crystal, space group, case, method, result, lab value
trigonal Pb3S2Se, "P-3m1, #164", -, DFT-PBEsol, lattice parameter along the a axis 4.221 Å; unit-cell edge length c 10.34 Å; crystal density 7.962 g/cm3; mean nearest-neighbour distance 2.971 Å, -
tetragonal Cs2AgYBr6, "I4/mmm, #139", -, DFT-PBEsol, lattice parameter along the a axis 7.845 Å; unit-cell edge length c 11.09 Å; crystal density 4.585 g/cm3; mean nearest-neighbour distance 2.993 Å, -
rhombohedral InAlO3, "R-3c, #167", -, DFT-PBEsol, lattice parameter along the a axis 5.182 Å; unit-cell edge length c 12.84 Å; crystal density 6.331 g/cm3; mean nearest-neighbour distance 1.943 Å, -
ScIn3O6, P-3m1, -, DFT-PBE, lattice parameter along the a axis 3.543 Å; unit-cell edge length c 12.55 Å; crystal density 5.905 g/cm3; mean nearest-neighbour distance 2.143 Å, -
orthorhombic Eu2Ru2Al, "Cmce, #64", -, PBE+U, lattice parameter along the a axis 5.183 Å; unit cell dimension b 11.07 Å; unit-cell edge length c 7.967 Å, -
B2 W0.5Mo0.5, "Pm-3m, #221", -, DFT-PBE, lattice parameter along the a axis 3.169 Å; crystal density 14.60 g/cm3; mean nearest-neighbour distance 2.745 Å; minimum distance from W to its nearest neighbors 2.745 Å; maximum first-shell W–neighbour separation r_max 2.745 Å, -
monoclinic Er4MnS7, "Cm, #8", -, DFT-PBE, lattice parameter along the a axis 12.44 Å; unit cell dimension b 3.769 Å; unit-cell edge length c 11.38 Å; conventional unit-cell parameter β 104.9 deg, -
orthorhombic PtNi2GeSi2, "Pmm2, #25", -, DFT-PBEsol, lattice parameter along the a axis 3.218 Å; unit cell dimension b 3.332 Å; unit-cell edge length c 14.47 Å; crystal density 9.446 g/cm3; mean nearest-neighbour distance 2.319 Å; minimum distance from Si to its nearest neighbors 2.244 Å, -
ZrO2, Pca21, -, DFT-PBE, lattice parameter along the a axis 5.309 Å; unit cell dimension b 5.085 Å; unit-cell edge length c 5.114 Å; crystal density 5.928 g/cm3; mean nearest-neighbour distance 2.070 Å; minimum pair distance r_min around Zr sites 2.040 Å, "a = 5.26, b = 5.068, c = 5.077 Å (diffraction, on the paper's own axes); ZrO2 (α, monoclinic, P21/c): density 5.68 g/cm³ (293 K)"
ferroelectric lithium tantalate, -, +1.5% equibiaxial strain in (0001), DFT-PBEsol, lattice parameter along the a axis 5.221 Å; unit-cell edge length c 13.65 Å; crystal density 7.289 g/cm3; mean nearest-neighbour distance 1.959 Å; minimum distance from Ta to its nearest neighbors 1.928 Å; maximum first-shell Ta–neighbour separation r_max 2.059 Å, "unstrained LiTaO3 (R3c): density 7.45 g/cm³ (single crystal, trigonal 3m); unstrained LiTaO3 (rhombohedral R3c): a = 5.154, c = 13.784 Å"
rhombohedral WMoS3Se, "R3m, #160", -3% equibiaxial strain in (0001), rev-vdW-DF2, lattice parameter along the a axis 3.109 Å; unit-cell edge length c 38.17 Å; crystal density 7.095 g/cm3; mean nearest-neighbour distance 2.418 Å; minimum distance from Mo to its nearest neighbors 2.397 Å; maximum first-shell Mo–neighbour separation r_max 2.397 Å, -
beta-lithium gallate, -, -1% equibiaxial strain in (010), DFT-PBE, lattice parameter along the a axis 5.408 Å; unit cell dimension b 6.493 Å; unit-cell edge length c 5.035 Å; crystal density 4.082 g/cm3; mean nearest-neighbour distance 1.898 Å; minimum distance from Li to its nearest neighbors 1.985 Å, "LiGaO2 (Pna21): a = 5.406, c = 5.013 Å (on the paper's own axes); unstrained LiGaO2 (orthorhombic, Pna21): density 4.175 g/cm³"
hexagonal zinc sulfide, -, -0.8% equibiaxial strain in (0001), DFT-PBEsol, lattice parameter along the a axis 3.753 Å; unit-cell edge length c 6.244 Å; crystal density 4.249 g/cm3; mean nearest-neighbour distance 2.311 Å; minimum distance from S to its nearest neighbors 2.311 Å; maximum first-shell S–neighbour separation r_max 2.320 Å, "unstrained ZnS (wurtzite 2H, P63mc): density 4.09 g/cm³ (X-ray density); unstrained ZnS (wurtzite, P63mc): a = 3.822, c = 6.26 Å (300 K)"
δ-molybdenum mononitride, "P6_3mc, #186", uniaxial [0001] strain of -2%, DFT-r2SCAN, lattice parameter along the a axis 5.774 Å; unit-cell edge length c 5.529 Å; crystal density 9.150 g/cm3; mean nearest-neighbour distance 2.133 Å; minimum distance from Mo to its nearest neighbors 2.123 Å; maximum first-shell Mo–neighbour separation r_max 2.204 Å, "unstrained MoN (hexagonal): density 9.2 g/cm³ (298 K); unstrained MoN (hexagonal, N superlattice, P63mc): a = 5.725, c = 5.608 Å"
tetragonal zinc fluoride, -, -, DFT-r2SCAN, lattice parameter along the a axis 4.708 Å; unit-cell edge length c 3.138 Å; crystal density 4.937 g/cm3; mean nearest-neighbour distance 2.018 Å; minimum pair distance r_min around Zn sites 2.018 Å, "a = 4.705, c = 3.134 Å (diffraction), density 4.95 g/cm³ (rutile, 296 K, X-ray density)"
NdGd2AlO6, Cmc21, -, PBE+U, lattice parameter along the a axis 9.059 Å; unit cell dimension b 11.45 Å; unit-cell edge length c 5.514 Å, -
monoclinic VMo3C2, "Pc, #7", +1% equibiaxial strain in (001), DFT-PBEsol, lattice parameter along the a axis 4.697 Å; unit cell dimension b 6.006 Å; unit-cell edge length c 5.090 Å; crystal density 8.392 g/cm3; mean nearest-neighbour distance 2.053 Å; minimum distance from Mo to its nearest neighbors 2.072 Å, -
orthorhombic Sn2GeSiO8, "Cmmm, #65", -, DFT-PBEsol, lattice parameter along the a axis 6.362 Å; unit cell dimension b 6.491 Å; unit-cell edge length c 6.021 Å; crystal density 6.226 g/cm3; mean nearest-neighbour distance 1.865 Å; minimum distance from Ge to its nearest neighbors 1.857 Å, -
hexagonal CaCo6Ge3Si3, "P-6m2, #187", at 3 GPa, DFT-PBE, lattice parameter along the a axis 5.008 Å; unit-cell edge length c 7.625 Å; crystal density 6.975 g/cm3; mean nearest-neighbour distance 2.399 Å; average nearest-neighbor distance at the 2-coordinate Ca site 2.618 Å, -
cubic BaLaFe2O6, "Fm-3m, #225", uniaxial [111] strain of -3%, DFT-PBEsol, lattice parameter along the a axis 7.662 Å; crystal density 7.152 g/cm3; mean nearest-neighbour distance 2.067 Å; minimum distance from La to its nearest neighbors 2.675 Å; maximum first-shell La–neighbour separation r_max 2.743 Å; strain averaged over the two transverse directions 0.768 %, -
SiO2, C2/c, +1.5% uniaxial strain along [001], DFT-PBE, lattice parameter along the a axis 8.908 Å; unit cell dimension b 5.048 Å; unit-cell edge length c 9.092 Å; crystal density 2.097 g/cm3; mean nearest-neighbour distance 1.621 Å; minimum distance from O to its nearest neighbors 1.617 Å, "unstrained SiO2 (amorphous, fused quartz fiber): density 2.2 g/cm³"
trigonal WMo2ReS8, "P3m1, #156", +1% equibiaxial strain in (0001), PBE+D3(BJ), lattice parameter along the a axis 3.180 Å; unit-cell edge length c 23.91 Å; crystal density 6.491 g/cm3; mean nearest-neighbour distance 2.404 Å; minimum distance from Re to its nearest neighbors 2.388 Å; maximum first-shell Re–neighbour separation r_max 2.391 Å, -
orthorhombic CaPbV2O6, "Amm2, #38", -, PBE+U, lattice parameter along the a axis 3.757 Å; unit cell dimension b 7.589 Å; unit-cell edge length c 9.416 Å, -
MnCoGe, P63/mmc, -1% biaxial strain in the (0001) plane, DFT-PBEsol, lattice parameter along the a axis 3.982 Å; unit-cell edge length c 5.048 Å; crystal density 8.934 g/cm3; mean nearest-neighbour distance 2.374 Å; minimum distance from Co to its nearest neighbors 2.299 Å; maximum first-shell Co–neighbour separation r_max 2.623 Å, "MnCoGe (hexagonal Ni2In-type, P63/mmc): a = 4.087, c = 5.316 Å (X-ray diffraction)"
β-brass (CuZn), Pm-3m, at 2.5 GPa, DFT-PBE, lattice parameter along the a axis 2.939 Å; crystal density 8.429 g/cm3; mean nearest-neighbour distance 2.546 Å; minimum distance from Zn to its nearest neighbors 2.546 Å; maximum first-shell Zn–neighbour separation r_max 2.546 Å; relative change in volume ΔV/V_0 -1.985 %, "CuZn (zhanghengite, Pm-3m) at ambient pressure: density 8.32 g/cm³ (calculated from X-ray cell); CuZn (β-brass, CsCl type, Pm-3m) at ambient pressure: a = 2.94 Å (298 K)"
trigonal Mg2Zn4Se3Te3, "P3m1, #156", -, DFT-PBEsol, lattice parameter along the a axis 4.195 Å; unit-cell edge length c 20.85 Å; crystal density 4.859 g/cm3; mean nearest-neighbour distance 2.529 Å, -
Ruddlesden-Popper Ba3Zr2S7, "I4/mmm, #139", -2.4% equibiaxial strain in (001), DFT-PBE, lattice parameter along the a axis 4.903 Å; unit-cell edge length c 26.10 Å; crystal density 4.334 g/cm3; mean nearest-neighbour distance 2.679 Å; minimum distance from Zr to its nearest neighbors 2.454 Å; maximum first-shell Zr–neighbour separation r_max 2.622 Å, "unstrained Ba3Zr2S7 (I4/mmm): a = 4.998, c = 25.502 Å (295 K, diffraction)"
YScGa4N6, Cm, -, DFT-r2SCAN, lattice parameter along the a axis 5.822 Å; unit cell dimension b 10.11 Å; unit-cell edge length c 5.222 Å; crystal density 5.365 g/cm3; mean nearest-neighbour distance 1.987 Å; conventional unit-cell parameter β 90.14 deg, -
cubic WNi2Al, "Fm-3m, #225", at 16 GPa, DFT-PBEsol, lattice parameter along the a axis 5.733 Å; crystal density 11.57 g/cm3; mean nearest-neighbour distance 2.482 Å; minimum distance from W to its nearest neighbors 2.482 Å; maximum first-shell W–neighbour separation r_max 2.482 Å; relative change in volume ΔV/V_0 -5.864 %, -
rhombohedral SnSb2Te4, "R-3m, #166", -, rev-vdW-DF2, lattice parameter along the a axis 4.366 Å; unit-cell edge length c 41.51 Å; crystal density 6.343 g/cm3; mean nearest-neighbour distance 3.084 Å, "a = 4.298 Å (300 K, hexagonal setting, synchrotron powder XRD), density 6.493 g/cm³ (trigonal, calculated from lattice parameters)"
Al2B2N3Sb, P3m1, at 15 GPa, DFT-PBEsol, lattice parameter along the a axis 3.020 Å; unit-cell edge length c 10.37 Å; crystal density 4.854 g/cm3; mean nearest-neighbour distance 1.702 Å; minimum distance from Al to its nearest neighbors 1.843 Å; maximum first-shell Al–neighbour separation r_max 1.858 Å, -
tetragonal NiAgIn4, "I422, #97", +0.5% equibiaxial strain in (001), DFT-PBE, lattice parameter along the a axis 6.824 Å; unit-cell edge length c 5.449 Å; crystal density 8.189 g/cm3; mean nearest-neighbour distance 2.844 Å; minimum distance from In to its nearest neighbors 2.903 Å; maximum first-shell In–neighbour separation r_max 3.625 Å, -